Task: estimate the evGW@r2SCAN result for TiSe₂Br₂ (C2/m) (at the lattice parameters of ZrSe₂Br₂).
Answer: calculated smallest direct gap 2.587 eV

Task: estimate the AM05 result for Sr₂AuO₂Br (R3̄m) (at the lattice parameters of Sr₂AgO₂Br).
Answer: calculated smallest direct gap 2.764 eV

Task: estimate the LC-ωPBE result for Pb3Zn2S2Se3 (R3m).
Answer: calculated smallest direct gap 5.351 eV

Q: What does HSE06 give for Ag₂HgSnSTe₃ (Cm) (under 2 GPa)?
A: The calculated smallest direct gap is 0.637 eV.

Task: estimate the HSE06 result for In₃Al₃Sb₂As₄ (P3m1).
Answer: calculated smallest direct gap 0.860 eV

Q: What does PBEsol give for HfTiGe2O8 (Cm)?
A: The calculated smallest direct gap is 2.926 eV.

Q: What does r2SCAN give for ordered ZnS₀.₅Se₀.₅ (P4̄m2)?
A: The calculated smallest direct gap is 2.177 eV.

Q: What does B1WC give for Sr₂SBr₂ (R3̄m)?
A: The calculated smallest direct gap is 5.051 eV.

Task: estimate the HSE06 result for β-CuAlO₂.
Answer: calculated smallest direct gap 1.944 eV

Experimentally, unstrained C (diamond, Fd-3m) has a smallest direct gap of 7.02 eV (single crystal, 295 K, type IIb, optical).
Task: estimate the GLLB-SC result for diamond (C) ((110) biaxial strain, ε = -2.4%).
Answer: calculated smallest direct gap 6.595 eV

Q: What does DD-RSH-CAM give for ZrSi₅N₈ (R3̄m)?
A: The calculated smallest direct gap is 3.496 eV.

When unstrained BaSiN2 (Cmce) is measured, the optical gap is 4.1 eV (roughly, at an unstated temperature).
Task: estimate the SOGGA11 result for BaSiN₂ (I4̄2d) ((110) biaxial strain, ε = +2.4%).
Answer: calculated smallest direct gap 2.907 eV

Task: estimate the LDA result for ScBiS₃ (R3c).
Answer: calculated smallest direct gap 1.473 eV

Q: What does LDA give for KLiGeF6 (P312)?
A: The calculated smallest direct gap is 6.285 eV.

Experiment gives Cu2SiS3 (Cc) a band gap of 2.56 eV (powder).
Q: What does LDA give for Cu2SiS3 (Imm2)?
A: The calculated smallest direct gap is 0.232 eV.

Q: What does revTPSS give for KSnH (Ama2) ((001) biaxial strain, ε = -3%) (remark: doubtful: the cells may differ in a second way, such as a distortion that only some of them made, so their differences needn't come from the stated change)?
A: The calculated smallest direct gap is 1.003 eV.